When orthorhombic Bi2FeAlO6 (#25) (+2% biaxial strain in the (001) plane, other dimensions held) is calculated with DFT-LDA (remark: not the ground state; doubtful), the hole effective mass mh* harmonically averaged over directions is 3.058 m₀.
We ran HSE on a sheet of NiPO3 (remark: not the ground state) and found that its net spin moment is 0.40 Bohr magnetons per atom.
We ran r²SCAN on tetragonal HfZn2Ga (#123) and found that its c13 is 70.69 GPa, its c33 is 193.2 GPa, its c44 is 82.41 GPa, its VRH Poisson's ratio is 0.234, its polycrystalline longitudinal sound velocity is 4.715 km s⁻¹ and its shear sound speed (polycrystalline) is 2.780 km s⁻¹.
When orthorhombic W2SO9 (#65) (at 3 GPa) is calculated with BLYP, the calculated energy gap is 0.00 eV.
We ran HSE06@PBE on a nanosheet of ordered GaSe0.5S0.5 and found that its calculated smallest direct gap is 2.921 eV.
We ran GGA-PBE on orthorhombic W5Mo2 (#69) and found that its longest Mo–neighbour distance in the first coordination sphere is 2.752 Å.
We ran PBE+D3 on 2H-SnS2 (#164) (-0.8% biaxial strain in the (0001) plane) and found that its E(ε) − E(0) is 1.540 meV per atom and its average in-plane stress (σxx + σyy)/2 (tensile > 0) is -1.200 GPa.
In the lab, HfTiO4 (orthorhombic alpha-PbO2 type, disordered, Pbcn) shows a formation enthalpy of -2034 kJ/mol (powder, 298 K, oxide-melt solution calorimetry with tabulated oxide enthalpies). When HfTiO4 (P21) is calculated with r²SCAN (remark: doubtful: it includes the strain energy of another functional's geometry), the E_form is -3.58 eV atom⁻¹.
When trigonal ordered Cd0.5Zn0.5O (#156) is calculated with GGA-PBE, the elastic-constant Debye temperature TD is 224.7 K.
When tetragonal ordered Ga0.5Al0.5N (#123) is calculated with GGA-PBEsol (remark: without LO-TO splitting), the highest optical phonon frequency at Γ is 642 cm^-1.
We ran r²SCAN on tetragonal PbHfO2S (#123) and found that its calculated smallest direct gap is 1.829 eV.
When cubic Ta6GaPb (#200) is calculated with GGA-PBE, the mass density is 15.29 g/cm3, the average nearest-neighbor distance ⟨dNN⟩ is 2.692 Å, the unit cell dimension a is 5.290 Å and the average distance from the Ta site to its first coordination shell is 2.603 Å.